| Crystal | Space group | System | measured | Theory | Remark | Result |
|---|---|---|---|---|---|---|
| ordered Zr0.5Ti0.5N | R-3m | (0001) plane strained biaxially by +0.8% | - | SevenNet-l3i5 (machine-learned potential) | - | energy relative to the unstrained structure 1.747 meV per atom; ⟨σ∥⟩ (tension positive) 3.175 GPa |
| Ba2NbO6Zr | P4/mmm | - | - | PBE | doubtful: it includes the strain energy of another functional's geometry | formation enthalpy -3.03 eV/atom |
| PbSiGe2 | P-4m2 | on the lattice of SnSiGe2 | - | PBE | - | Voigt–Reuss–Hill shear modulus 30.81 GPa; Young's modulus (Voigt–Reuss–Hill average) 79.44 GPa; C11 107.8 GPa; C12 35.10 GPa; C13 47.18 GPa; C33 90.61 GPa |
| Na2OSe | P-6m2 | - | - | PBE | - | lattice parameter a 4.302 Å; lattice constant c 9.870 Å; ρ 2.958 g/cm³; ⟨dNN⟩ 2.390 Å; shortest Se–X distance (X in the first shell) 2.499 Å; largest Se–ligand distance in the first coordination shell 2.930 Å |
| cadmium bromide | - | free-standing 2D crystal | - | LDA | - | formation enthalpy -1.14 eV/atom |
| GaNaS2 | P-6m2 | - | - | r2SCAN+D3(BJ) | - | average DOS within approximately ±0.2 eV of the Fermi level 0.610 states/eV per atom |
| AsGa2Rh5 | Pbam | (100) plane strained biaxially by +0.5% | - | MACE-MPA-0 (machine-learned potential) | - | atomic volume 14.4 Å^3/atom |
| CdHg3S3Se | Amm2 | - | - | LDA | - | softest optical mode frequency at q = 0 (negative if unstable) 21.94 1/cm |
| Au2AsPO8 | C2 | - | - | PBE | - | formation enthalpy -0.98 eV/atom |
| Ca2Pb3Si3 | P-4m2 | - | - | PBE+SOC | - | average DOS within approximately ±0.2 eV of the Fermi level 0.377 states/eV per atom |
| ordered Ge0.5Si0.5C | P-6m2 | - | - | rev-vdW-DF2 | - | atomic volume 15.1 Å^3/atom |
| 2H-copper gallium oxide | - | (0001) plane strained biaxially by +2% | - | r2SCAN+D3(BJ) | - | energy relative to the unstrained structure 8.082 meV per atom; ⟨σ∥⟩ (tension positive) 5.801 GPa |
| wurtzite gallium arsenide | P63mc | - | GaAs (phase not stated): electron mass = 0.067 m_e (zone centre) | r2SCAN | - | CBM effective mass 0.05 m_e |
| MgO3Zn2 | P3m1 | ordered, space group P3m1, 33% unlike pairs | MgO3Zn2 (alloy, P63mc): band gap = 3.99 eV (film, optical transmission) | PBE0@PBE | - | calculated band gap Eg 3.85 eV |
| wurtzite gallium antimonide | P63mc | sheared by +3.38% between the [1-100] and [11-20] axes | GaSb (F-43m): highest zone-centre phonon = 226 cm⁻¹ (by Raman scattering, on a bulk sample) | PBEsol | without LO-TO splitting | highest-frequency Γ mode without LO–TO splitting 221 1/cm |
| Be5Sc | P6/mmm | -0.5% biaxial strain in the (0001) plane | - | PBEsol | - | average DOS within approximately ±0.2 eV of the Fermi level 0.286 states/eV per atom |
| ordered Sc0.25In0.25Al0.5N | P4/mmm | - | - | AM05 | doubtful | mh* (harmonic average over directions) 0.468 m_e |
| ordered Cd0.2Zn0.8S0.6Se0.4 | R3m | - | - | PBEsol | doubtful | average ε∞ 6.661; zero-frequency electronic refractive index (directional average) 2.581 |
| Cu5Ta | R-3c | - | - | MACE-MPA-0 (machine-learned potential) | - | softest optical mode frequency at q = 0 (negative if unstable) 47.27 1/cm |
| Pd3Pt3Si2 | Pmmm | in the Pd3Ni3Si2 lattice | - | PBE | - | average DOS within approximately ±0.2 eV of the Fermi level 0.255 states/eV per atom |
| ordered MgZr0.5Ti0.5O3 | P4/mmm | - | - | PBE | - | calculated band gap Eg 1.02 eV |
| L12 Ni3Pt | Pm-3m | - | saturation moment per atom = 0.415 μB (Cu3Au type, 0 K, ordered state) | PBEsol | - | total magnetic moment per atom 0.61 μB/atom |
| Na3As-type sodium antimonide | - | uniaxial strain ε = +3% along [1-100] | unstrained Na3Sb (α, P63/mmc): band gap = 1.1 eV | GW (G₀W₀@PBEsol) | - | calculated band gap Eg 0.92 eV |
| Cd5HgSe2Te4 | P3m1 | - | - | PBE | - | incompressibility 37 GPa |